Crystal  Symmetry  experimental value  Functional  Maximum local spin moment [μ_B]
tetragonal BaMnSb<sub>2</sub>  I4/mmm, #139  ordered moment 3.95 μB (for Mn, at 4 K, by neutron diffraction, on a single crystal)  r²SCAN+rVV10  4.105
rhombohedral Cr<sub>2</sub>BiCo<sub>3</sub>O<sub>8</sub>  R-3m, #166  -  PBE+U  2.700
La2MnSnO6  C2/m  -  AM05  4.391
trigonal Rb<sub>2</sub>Ni<sub>2</sub>Ge<sub>2</sub>O<sub>7</sub>  P-31m, #162  -  PBE+U  1.800